Simulation summary

compound	symmetry	case	method	calculated smallest direct gap [eV]	experimental value
BiAlO3	-	thin film exposing the (100) face, ca. 8 Å thick, in the ordered crystal's own setting, outermost Bi sites occupied by Y	HSE	3.985	-
InGa4Sb5	I-4	(100) surface, 9.8 Å film	HISS+SOC	1.297	-
MgHg2Se3	Imm2, orthorhombic	-	EV93	0.641	-
Pb3S2Se	P21/m, monoclinic	(010) facet, 8.4 Å thick film	MS2	1.588	-
Zr3Se4Te2	C2/m, monoclinic	-	HSE06+D3(BJ)	0.640	-
MgZnO2	I41/amd, tetragonal	-	PBEsol+D3(BJ)	3.119	MgZnO2 (alloy, P63mc): band gap = 4.5 eV (film)
Sr2NH	R-3m, rhombohedral	-	MVS	2.327	-
InAl2N3	Imm2	(100) surface, 9.6 Å film	HSE	2.768	-